DFT results

Crystal & Space group & System & Functional & Cell volume per atom [A^3/atom] & measured \\
\hline
tetragonal cesium azide & I4/mcm & - & vdW-DF-cx & 21.2 & - \\
NaLiSrSiO$_{4}$ & I$\bar{4}$ & - & DFT-PBEsol & 11.9 & - \\
BaLuCuSe3 & Cmcm & - & WC & 24.5 & - \\
SrCaO$_{2}$ & I4$_{1}$/amd & - & DFT-PBEsol & 15.2 & - \\
Os$_{2}$O$_{5}$ & C2/m & - & DFT-PBEsol & 12.9 & - \\
TiPd2Sb & P4/mmm & - & BLYP & 18.1 & - \\
Cu$_{2}$AuBiSe$_{4}$ & I$\bar{4}$2m & - & DFT-HSE06 & 24.9 & - \\
CSi$_{3}$ & P$\bar{6}$m2 & under biaxial strain of +1.5% in the (0001) plane & SCAN+rVV10 & 15.1 & - \\
SnH3Cl & Cmc21 & at 4 GPa & PBEsol+D3(BJ)+SOC & 13.4 & - \\
CuZn$_{2}$Ga & Pmm2 & - & PET-OMAD-S (machine-learned potential) & 13.6 & - \\
Ga$_{8}$N$_{5}$P$_{3}$ & P3m1 & - & DFT-PBEsol & 14.3 & - \\
La$_{2}$InGa$_{3}$Al$_{4}$ & Amm2 & - & DFT (LDA) & 20.3 & - \\
Zn$_{2}$SSe & P$\bar{4}$m2 & under biaxial strain of +1.6% in the (001) plane & Stillinger-Weber (force field) & 21.6 & - \\
ClF & P21/c & - & HSE06+D3 & 21.4 & - \\
2H-tungsten diselenide & P6$_{3}$/mmc & - & r²SCAN+rVV10 & 20.8 & volume = 20.15 Å³/atom (diffraction) \\
alumina & P6$_{3}$/mmc & P = 4 GPa & rigid-ion Morse (force field) & 8.6 & Al2O3 (R-3c) at ambient pressure: volume = 8.48 Å³/atom (diffraction) \\